Computed values

Bi2 Fe1 O6 Ru1 [#146], -4.5% (0001) biaxial strain by PBE -> strain along the (0001) plane normal 7.286 %
Mg4TiN4 [P-43m] by PET-MAD-S 1.6 (machine-learned potential) -> ΔH_f -0.80 eV per atom
NiAs-type chromium(II) telluride [#194] by PBE -> electronic DOS in a window of about ±0.2 eV centered on the Fermi energy 0.520 states/eV per atom, spin polarization P close to the Fermi level 48.10 %, largest atomic spin magnetic moment 3.651 μ_B [experimental value: ordered moment 2.45 μB (NiAs type, for Cr)]
cubic PbZrO3 [Pm-3m], at 8 GPa by HSE06@PBE -> calculated E_gap 3.49 eV
ordered Ga0.75Al0.25N [#8], -2.4% uniaxial strain parallel to [001] by GFN1-xTB (tight binding) -> atomic volume 12.6 A^3/atom
YLuCl6 [C2], -1% uniaxial strain along [100] by PBE0 -> calculated direct band gap 6.874 eV
Cu1 In1 [#164] by PBE -> calculated E_gap 0.00 eV
6H-cadmium diiodide [#164] by HSE06@PBE -> calculated direct band gap 3.136 eV [experimental value: CdI2 (P63mc): smallest direct gap 3.8 eV (at an unstated temperature, by optical reflectivity, on a single crystal)]
Cd4HgSe2Te3 [Imm2], -1% biaxial strain in the (100) plane by r²SCAN -> E_strained − E_unstrained 1.416 meV/atom, average of the two in-plane principal stresses (tension taken as positive) -0.685 GPa
O9 Pb3 Ti2 Zr1 [#25] by PBE -> ΔH_f -2.39 eV per atom
Cd1 F3 H3 Ti1 [#47], +1.2% uniaxial strain parallel to [010] by revPBE -> electronic DOS in a window of about ±0.2 eV centered on the Fermi energy 0.127 states/eV per atom, spin polarization P close to the Fermi level 73.41 %, largest atomic spin magnetic moment 0.376 μ_B
As2 Bi1 Cl2 Nb1 [#187] by optB88-vdW -> electronic DOS in a window of about ±0.2 eV centered on the Fermi energy 0.590 states/eV per atom
monoclinic MnSb2S4, +0.75% (001) biaxial strain by rev-vdW-DF2 -> calculated E_gap 0.33 eV [experimental value: unstrained MnSb2S4 (phase not stated): band gap 1.0 eV (600 to 750 K, thermal gap, electrical conductivity)]
CsCl-type TlBr [Pm-3m] by LDA (remark: doubtful) -> m_e* 0.15 m0 [experimental value: electron mass 0.5 m_e (cubic, polaron)]
Cu2 Ge1 Li4 Sb1 [#115], +3.6% (100) biaxial strain by PBE -> c lattice constant 6.455 Å, D_calc 4.703 g/cc, nearest-neighbor distance averaged over all atoms 2.630 Å, minimum first-shell coordination distance d_min of Ge 2.568 Å, d_max from Ge to its first coordination shell 2.691 Å, strain along the (100) plane normal -1.301 %
Nb2CAl MAX phase by LDA -> electronic DOS in a window of about ±0.2 eV centered on the Fermi energy 0.405 states/eV per atom